| formula | space group | system | theory | remark | result | experiment |
|---|---|---|---|---|---|---|
| pyrite-type OsS2 | Pa-3 | Ta substituting for Os, 12.5% Ta | PBEsol | - | total spin magnetic moment of the cell 1.099 μ_B; maximum site-projected spin moment 0.421 μ_B | - |
| Sb2S3 | Pnma | two-dimensional (2D) nanosheet, 2-layer | PBE+D3(BJ) | - | electron effective mass m* 0.27 m_0 | - |
| Fe2ZrSi2 | I4/mmm | - | LDA | - | calculated energy band gap 0.00 eV | - |
| B1 RbF | - | (0 0 1) surface plane, 5.7 Å thin film | PBE | - | mean nearest-neighbour (NN) spacing 2.773 Å; separation of the film's two opposite outermost atomic planes 2.862 Å; minimum nearest-neighbour distance 2.773 Å | - |
| ordered Ga0.5Al0.5N | Pmn21 | - | PBE+D3 | doubtful: it includes the strain energy of another functional's geometry | ΔE_f -0.93 eV atom⁻¹ | - |
| Ti2Ga | P63/mmc | (10-10) surface plane, 7.7 Å thin film | PBEsol | - | work function Φ 3.93 eV | - |
| CdP4 | P21/c | (0 1 0) surface plane, 5.1 Å thin film | HSE06 | doubtful: the cells may differ in a second way, such as a distortion that only some of them made, so their differences needn't come from the stated change | calculated smallest direct gap 1.150 eV | bulk CdP4 (P21/c): band gap = 0.91 eV |
| MoPt2-type VNi2 | - | - | LDA | - | near-Fermi-level density of states (DOS, window half-width ≈ 0.2 eV) 0.849 states/eV per atom; avg. Fermi velocity v_F 3.527 10⁵ m/s | - |